At the DFT-PBE level, Pt3Ag3SnSb in Pmm2 shows an electronic DOS in a window of about ±0.2 eV centered on the Fermi energy of 0.436 states/eV per atom.
According to DFT-PBEsol, ordered Ga$_{0.8}$Al$_{0.2}$P in I$\bar{4}$m2 has a theoretical direct band gap of 1.498 eV.
According to DFT-PBEsol, ScGaAl$_2$O$_6$ in Cm (remark: doubtful) has a hole effective mass (harmonic mean over directions) of 2.494 m_0.
At the MACE-MPA-0 (machine-learned potential) level, cubic SrTiO$_3$ (-4.5% biaxial strain in the (001) plane, other dimensions held) shows a strain-induced change in total energy of 74.92 meV/atom and a ⟨σ$_∥$⟩ (tension positive) of -24.59 GPa.
At the DFT-PBE level, Sr$_2$InTaO$_6$ in C2/m (+3% biaxial strain in the (100) plane) shows a longest Sr bond length in the first coordination shell of 2.675 Å and a (100) out-of-plane strain of -2.032 %.
According to optB88-vdW, MoSeTe in P3m1 (remark: doubtful: it includes the strain energy of another functional's geometry) has a heat of formation of -0.37 eV per atom.
At the optB88-vdW level, 3R-NbSe2 in R3m (-1.5% biaxial strain in the (0001) plane) shows a volume per atom of 22.5 Å^3/atom. As measured, unstrained NbSe2 (R3m) has a volume of 21.62 Å³/atom (diffraction).
At the optB88-vdW level, MgSnO$_3$ in R3m (+2% biaxial strain in the (0001) plane) shows a volume per atom of 14.1 Å^3/atom.
At the r2SCAN+D3(BJ) level, CuTe2I in P21/c (+4.5% shear strain between [001] and [010]) shows a nearest-neighbor distance averaged over all atoms of 2.555 Å, a shortest Cu–neighbor distance in the first coordination shell of 2.535 Å and a longest Cu bond length in the first coordination shell of 2.651 Å.
At the PET-MAD-S 1.6 (machine-learned potential) level, La$_3$Sc$_3$In$_2$C$_2$ in P$\bar{4}$m2 (remark: without LO-TO splitting) shows a highest Γ-point phonon frequency of 490 1/cm.
At the revPBE level, FeO in I$\bar{4}$m2 (at 1.5 GPa) shows a magnetization M of 0.00 μ_B/atom.
According to GFN1-xTB (tight binding), TaMo$_3$Se$_8$ in P$\bar{6}$m2 (-0.8% biaxial strain in the (0001) plane) has a theoretical band gap of 0.00 eV.